Calculated properties

compound  space group  system  theory  calculated E_g [eV]  experiment
CsClF6  R-3  -  HSE06 hybrid DFT  4.8  -
CuVO3  Im-3  -  DFT (PBEsol)  0.0  -
Ta4Ru2NiAl9  P4mm  -  BEEF-vdW  0.0  -
Ga2TeSe  Ima2  (001)-plane biaxial strain: -1.5%  mBJ  0.3  GaTe0.5Se0.5 (alloy, monoclinic, C2/m): band gap 1.8 eV (nanostructure, photoluminescence)
A15 Mo  -  -  AM05  0.0  Mo (Im-3m): band gap 0 eV (a metal, no gap)
Mo3Co3Ru  R3m  8 GPa  r2SCAN meta-GGA  0.0  -
In3Ga2Sb5  I-4m2  +4.5% shear deformation between [110] and [001]  r2SCAN meta-GGA  0.0  -
Na5HCl4  I4/mmm  -  GW (G0W0@r2SCAN)  6.5  -
MgSn2O3  C2/m  (001)-plane biaxial strain: -3%  DSH  2.4  -
Mg2FeH6  Fm-3m  +6.75% shear deformation between [110] and [001]  PBE0  4.6  -
Sc2FeSn4Ge2  I4/mmm  -  HISS  0.0  -
Y3Ni2AgAl3  P-62m  -  DFT (PBEsol)  0.0  -
L12 Pt3Sn  -  +1.8% shear deformation between [110] and [001]  HISS  0.0  -
Cu2TlSe2  I4/mmm  -  DFT-LDA  0.0  -
SrMgF4  I41/a  -  HSE06 hybrid DFT  9.0  -
CdZn6Se7  R3m  (0001)-plane biaxial strain: +0.75%  DD-RSH-CAM  2.2  -